Simulation summary

Au2 Ge7 La4 Ni6 Si1 (I-42m, No. 121) by r²SCAN => C33 187.9 GPa, C44 69.35 GPa, ν_VRH 0.296, longitudinal sound speed in the polycrystalline material 4.756 km s⁻¹, polycrystalline transverse sound velocity 2.561 km s⁻¹, Debye temperature Θ_D from the average sound velocity 326.0 K
O3 Sc2 (P63/mmc, No. 194), on the lattice of Ga2O3 by GGA-PBEsol => C33 428.4 GPa, C44 65.96 GPa, ν_VRH 0.406, longitudinal sound speed in the polycrystalline material 9.625 km s⁻¹, polycrystalline transverse sound velocity 3.836 km s⁻¹, Debye temperature Θ_D from the average sound velocity 595.5 K; vs expt.: O3 Sc2 (Ia-3): longitudinal speed of sound 8.8 km/s (at room temperature, by ultrasonic pulse-echo, on a polycrystal); unstrained O3 Sc2 (Ia-3): Poisson's ratio 0.288 (polycrystal, 99.8% dense, ultrasonic pulse-echo), transverse speed of sound 4.801 km/s (polycrystal, 99.8% dense, ultrasonic pulse-echo)
Mo1 Ni1 Sb2 (P63/mmc, No. 194) by HSE => C33 230.6 GPa, C44 123.9 GPa, ν_VRH 0.286, longitudinal sound speed in the polycrystalline material 5.178 km s⁻¹, polycrystalline transverse sound velocity 2.835 km s⁻¹, Debye temperature Θ_D from the average sound velocity 357.4 K
TaIr3Al2 (P4/mmm) by SG4 => C33 418.2 GPa, C44 164.9 GPa, ν_VRH 0.273, longitudinal sound speed in the polycrystalline material 5.399 km s⁻¹, polycrystalline transverse sound velocity 3.019 km s⁻¹, Debye temperature Θ_D from the average sound velocity 414.2 K
O1 Ti2 Zr2 (P4/mmm, No. 123) by BEEF-vdW => C33 211.2 GPa, C44 69.07 GPa, ν_VRH 0.295, longitudinal sound speed in the polycrystalline material 6.185 km s⁻¹, polycrystalline transverse sound velocity 3.336 km s⁻¹, Debye temperature Θ_D from the average sound velocity 432.5 K
Li1 Ru2 Sc4 (R-3m, No. 166) by GGA-PBEsol => C33 120.3 GPa, C44 36.92 GPa, ν_VRH 0.379, longitudinal sound speed in the polycrystalline material 5.047 km s⁻¹, polycrystalline transverse sound velocity 2.229 km s⁻¹, Debye temperature Θ_D from the average sound velocity 283.9 K
Nb2CoAl3 (R-3m) by N12 => C33 339.2 GPa, C44 134.0 GPa, ν_VRH 0.198, longitudinal sound speed in the polycrystalline material 7.580 km s⁻¹, polycrystalline transverse sound velocity 4.653 km s⁻¹, Debye temperature Θ_D from the average sound velocity 629.5 K
Br6 Ge1 Pb2 (R-3m, No. 166) by rev-vdW-DF2 => C33 22.17 GPa, C44 8.82 GPa, ν_VRH 0.297
LuFeSi (P4/nmm) by HSE => C33 152.1 GPa, C44 56.10 GPa, ν_VRH 0.228, longitudinal sound speed in the polycrystalline material 5.005 km s⁻¹, polycrystalline transverse sound velocity 2.972 km s⁻¹, Debye temperature Θ_D from the average sound velocity 384.1 K
Ni1 Sn4 (P3121, No. 152) by GGA-PBEsol => C33 119.4 GPa, C44 28.55 GPa, ν_VRH 0.339, longitudinal sound speed in the polycrystalline material 3.660 km s⁻¹, polycrystalline transverse sound velocity 1.807 km s⁻¹, Debye temperature Θ_D from the average sound velocity 214.6 K
Bi1 Br6 Cs1 Ge1 (P312, No. 149) by r²SCAN => C33 10.94 GPa, C44 4.93 GPa, ν_VRH 0.358, longitudinal sound speed in the polycrystalline material 2.045 km s⁻¹, polycrystalline transverse sound velocity 0.961 km s⁻¹, Debye temperature Θ_D from the average sound velocity 92.49 K
Fr1 K1 Na1 Sb1 (P-3m1, No. 164) by r²SCAN => C33 10.72 GPa, C44 7.87 GPa, ν_VRH 0.227, longitudinal sound speed in the polycrystalline material 2.332 km s⁻¹, polycrystalline transverse sound velocity 1.386 km s⁻¹, Debye temperature Θ_D from the average sound velocity 129.8 K
Nb3 Ta4 (P6/mmm, No. 191) by HSE => C33 326.2 GPa, C44 45.25 GPa, ν_VRH 0.374, longitudinal sound speed in the polycrystalline material 4.561 km s⁻¹, polycrystalline transverse sound velocity 2.045 km s⁻¹, Debye temperature Θ_D from the average sound velocity 260.3 K
Co1 Cu1 H6 K2 (P-3m1, No. 164) by HSE => C33 146.5 GPa, C44 5.83 GPa, ν_VRH 0.266, longitudinal sound speed in the polycrystalline material 4.230 km s⁻¹, polycrystalline transverse sound velocity 2.390 km s⁻¹, Debye temperature Θ_D from the average sound velocity 337.6 K
Ge1 Rh2 Si1 Sr2 (P4mm, No. 99) by GGA-PBEsol => C33 24.11 GPa, C44 26.71 GPa, ν_VRH 0.177, longitudinal sound speed in the polycrystalline material 3.739 km s⁻¹, polycrystalline transverse sound velocity 2.342 km s⁻¹, Debye temperature Θ_D from the average sound velocity 267.8 K
Ba1 Br1 Ca1 Sb1 (R-3m, No. 166) by GGA-PBEsol => C33 38.82 GPa, C44 19.20 GPa, ν_VRH 0.307, longitudinal sound speed in the polycrystalline material 3.388 km s⁻¹, polycrystalline transverse sound velocity 1.787 km s⁻¹, Debye temperature Θ_D from the average sound velocity 178.3 K